At the MACE-MPA-0+D3(BJ) (machine-learned potential) level, SiGe$_2$N$_4$ (space group P2$_1$/m) shows a volume of 11.7 Å³ per atom.
According to MACE-MPA-0 (machine-learned potential), Al$_2$In$_3$P$_3$As$_2$ (space group R3m) has a volume of 25.2 Å³ per atom.
According to optB88-vdW, iridium has a volume of 14.7 Å³ per atom. When Ir (Fm-3m) is measured, the volume is 14.15 Å³/atom (diffraction).
At the MACE-MPA-0+D3(BJ) (machine-learned potential) level, Hg$_3$CdBr$_8$ (space group Pmm2) shows a volume of 33.3 Å³ per atom.